Crystal	Space group	Case	Theory	Remark	Volume [A^3/atom]	measured
Ni5Cu4Sn2Sb	P3m1	-	MACE-MPA-0 (machine-learned potential)	-	13.6	-
Pb4CdS4Se	R3m	-	DFT-HSE06	-	25.7	-
RuNb3	P21/m	-	DFT-PBEsol	doubtful: it relaxed to a cell whose proportions differ from the given one's by over 8%	16.4	-
Ti2TaC	P63/mmc	at 5 GPa	DFT-HSE06	-	13.8	-
MgLu3Rh3Zn2	Amm2	-	PET-MAD-S 1.6 (machine-learned potential)	-	18.3	-
Ge2Si7C	R3m	-	GFN1-xTB (tight binding)	-	20.5	-
MgMnCoPt	P42/mmc	-	DFT-r2SCAN	doubtful	14.3	-
Rh8Cu	I4/mmm	at 12 GPa	DFT-r2SCAN	-	13.1	-
Li2PtAl	F-43m	-	DFT-HSE06	-	13.6	volume = 13.47 Å³/atom (diffraction)
Hf2ZrSnO8	I-42m	-	SevenNet-0 (machine-learned potential)	-	11.6	-
NiCu3Al3	R3m	-	DFT-r2SCAN	-	12.7	-
Pb2GeHgTe4	Cmmm	-	DFT-r2SCAN	-	31.5	-
ZnSe	Fm-3m	at 2 GPa	DFT-PBEsol	-	17.9	ZnSe (F-43m) at ambient pressure: volume = 22.55 Å³/atom (diffraction)
In5AlAs4Sb2	Pmm2	-	DFT-r2SCAN	-	29.6	-
CuMo8	I4/mmm	+0.5% uniaxial deformation along [110]	MS0	-	15.2	-
La4AgS7	C2/m	+1.2% biaxial strain parallel to (010)	DFT-r2SCAN	-	25.6	-
SnGe3S4	Pmmm	at 1.5 GPa	DFT-r2SCAN	-	20.4	-
MnIr2Zn	Fm-3m	-	MACE-MPA-0 (machine-learned potential)	not the ground state	13.8	-
Sc3Cu2Hg	P4/mmm	-	PET-OMAD-S (machine-learned potential)	-	18.0	-
kesterite-type Cu2ZnSnSe4	-	-2% uniaxial deformation along [100]	vdW-DF2	-	26.3	unstrained Cu2ZnSnSe4 (I-42m): volume = 22.93 Å³/atom (diffraction)
SrNiO3	P63mc	-1.5% biaxial strain in the (11-20) plane	DFT-r2SCAN	-	11.7	-
Li2LaRuO6	Fm-3m	-	DFT-r2SCAN	-	14.8	-
FeCo3Pd	P-1	+1% uniaxial deformation along [010]	DFT-PBEsol	-	11.6	-
CoCu	P-3m1	at 10 GPa	PET-OMat-S (machine-learned potential)	-	10.7	-